{"formula": "Pb₂AsI", "sg": "R3m, No. 160", "xc": "r²SCAN", "mean atomic volume [Å³ per atom]": 33.9}
{"formula": "rock-salt PbSe", "sg": "Fm-3m", "case": "-3.6% uniaxial strain along [111]", "xc": "rSCAN", "mean atomic volume [Å³ per atom]": 29.1, "experiment": "unstrained PbSe (Fm-3m): volume = 28.67 Å³/atom (298 K, diffraction)"}
{"formula": "gadolinium orthotantalate", "sg": "P2/c, No. 13", "xc": "r2SCAN0", "mean atomic volume [Å³ per atom]": 12.5, "experiment": "volume = 12.61 Å³/atom (diffraction)"}
{"formula": "Ba3Ti2O7", "sg": "I4/mmm", "xc": "r²SCAN", "mean atomic volume [Å³ per atom]": 14.3}
{"formula": "Mo₄STe₇", "sg": "P3m1, No. 156", "case": "uniaxially strained by -2% along [0001]", "xc": "r2SCAN+rVV10", "mean atomic volume [Å³ per atom]": 24.2}
{"formula": "LuSi₂NbO₈", "sg": "I-4, No. 82", "xc": "GGA-PBEsol", "mean atomic volume [Å³ per atom]": 9.7}
{"formula": "LaTi₂Ir₂", "sg": "I4/mmm, No. 139", "xc": "TM", "mean atomic volume [Å³ per atom]": 19.8}
{"formula": "Ni3C", "sg": "R-3c", "case": "+1% uniaxial strain along [11-20]", "xc": "r²SCAN", "mean atomic volume [Å³ per atom]": 9.6}
{"formula": "Li₂TlSbBr₆", "sg": "R-3, No. 148", "xc": "r2SCAN+rVV10+SOC", "mean atomic volume [Å³ per atom]": 31.7}
{"formula": "Au₄Ag₂ZnCd", "sg": "I4/mmm, No. 139", "xc": "HSE", "mean atomic volume [Å³ per atom]": 17.5}
{"formula": "BaVBiO₆", "sg": "P312, No. 149", "xc": "r²SCAN", "mean atomic volume [Å³ per atom]": 15.7}
{"formula": "carbon dioxide", "sg": "Pnma, No. 62", "xc": "r2SCAN+D3(BJ)", "remark": "doubtful", "mean atomic volume [Å³ per atom]": 14.0, "experiment": "CO2 (Pa-3): volume = 14.82 Å³/atom (150 K, diffraction)"}
{"formula": "MgLa₂", "sg": "P4/mmm, No. 123", "xc": "r²SCAN", "mean atomic volume [Å³ per atom]": 33.6}
{"formula": "Mn₂CoSn", "sg": "F-43m, No. 216", "case": "(111) plane strained biaxially by +1%", "xc": "HSE", "mean atomic volume [Å³ per atom]": 15.4}
{"formula": "ZnAlAsS", "sg": "R3m, No. 160", "case": "(0001) plane strained biaxially by -2.4%", "xc": "r²SCAN", "mean atomic volume [Å³ per atom]": 20.5}
{"formula": "diindium trisulfide", "sg": "I4₁md, No. 109", "xc": "GGA-PBEsol", "mean atomic volume [Å³ per atom]": 30.1, "experiment": "In2S3 (R-3c): volume = 21.83 Å³/atom (diffraction)"}